{"compound": "C26H18Cl2N2Pd", "space_group": "P-1", "method": "r2SCAN with spin–orbit coupling", "r2SCAN gap with SOC [eV]": 1.84}
{"compound": "BrGaSe", "space_group": "Pmn21", "method": "r2SCAN with spin–orbit coupling", "r2SCAN gap with SOC [eV]": 2.54}
{"compound": "C14H8O2", "space_group": "P21/c", "method": "r2SCAN with spin–orbit coupling", "r2SCAN gap with SOC [eV]": 2.10}
{"compound": "CaCl8Cs6", "space_group": "R-3", "method": "r2SCAN with spin–orbit coupling", "r2SCAN gap with SOC [eV]": 5.45}
{"compound": "Ca2O8Pd3", "space_group": "R-3m", "method": "r2SCAN with spin–orbit coupling", "r2SCAN gap with SOC [eV]": 1.22}
{"compound": "C4CuK3N4", "space_group": "R3c", "method": "r2SCAN with spin–orbit coupling", "r2SCAN gap with SOC [eV]": 4.36}
{"compound": "CdMg2P2", "space_group": "P3m1", "method": "r2SCAN with spin–orbit coupling", "r2SCAN gap with SOC [eV]": 1.21}
{"compound": "beta-O6P2Zn", "method": "r2SCAN with spin–orbit coupling", "r2SCAN gap with SOC [eV]": 5.65}
{"compound": "CsKSe3Zr", "space_group": "C2/c", "method": "r2SCAN with spin–orbit coupling", "r2SCAN gap with SOC [eV]": 1.92}
{"compound": "C22H20N2O3", "space_group": "P1", "method": "r2SCAN with spin–orbit coupling", "r2SCAN gap with SOC [eV]": 2.06}
{"compound": "Ag2BaGeS4", "space_group": "I222", "experiment": "Ag2BaGeS4 (tetragonal, I-42m): band gap = 2.12 eV", "method": "r2SCAN with spin–orbit coupling", "r2SCAN gap with SOC [eV]": 1.07}
{"compound": "CsRbSrF4", "space_group": "I4mm", "method": "r2SCAN with spin–orbit coupling", "r2SCAN gap with SOC [eV]": 6.31}
{"compound": "Ba2HfO6Pt", "space_group": "Fm-3m", "method": "r2SCAN with spin–orbit coupling", "r2SCAN gap with SOC [eV]": 2.01}
{"compound": "HfZr2Ni4Bi4", "space_group": "I-42m", "method": "r2SCAN with spin–orbit coupling", "r2SCAN gap with SOC [eV]": 0.47}
{"compound": "GeSeTe3Zr", "space_group": "Cmc21", "method": "r2SCAN with spin–orbit coupling", "r2SCAN gap with SOC [eV]": 0.47}
{"compound": "Cu2O2Pb", "space_group": "C2/c", "experiment": "band gap = 1.7 eV (powder, optical measurement)", "method": "r2SCAN with spin–orbit coupling", "r2SCAN gap with SOC [eV]": 0.75}
{"compound": "C10H20N2O2", "space_group": "P-1", "method": "r2SCAN with spin–orbit coupling", "r2SCAN gap with SOC [eV]": 4.84}
{"compound": "boussingaultite ((NH4)2Mg(SO4)2·6H2O)", "method": "r2SCAN with spin–orbit coupling", "r2SCAN gap with SOC [eV]": 6.04}
{"compound": "C5H10Ag2N4S2", "space_group": "P2/c", "method": "r2SCAN with spin–orbit coupling", "r2SCAN gap with SOC [eV]": 3.54}
{"compound": "KLaF4", "space_group": "Pnma", "method": "r2SCAN with spin–orbit coupling", "r2SCAN gap with SOC [eV]": 7.16}
{"compound": "Ba3In4O9", "space_group": "R32", "method": "r2SCAN with spin–orbit coupling", "r2SCAN gap with SOC [eV]": 2.26}
{"compound": "BaNaSbSe3", "space_group": "P21/c", "method": "r2SCAN with spin–orbit coupling", "r2SCAN gap with SOC [eV]": 1.81}
{"compound": "Rb2SrSnO4", "space_group": "I-4", "method": "r2SCAN with spin–orbit coupling", "r2SCAN gap with SOC [eV]": 3.09}
{"compound": "O2Si", "space_group": "I4/mmm", "experiment": "O2Si (phase not stated): band gap = 8.8 eV", "method": "r2SCAN with spin–orbit coupling", "r2SCAN gap with SOC [eV]": 6.26}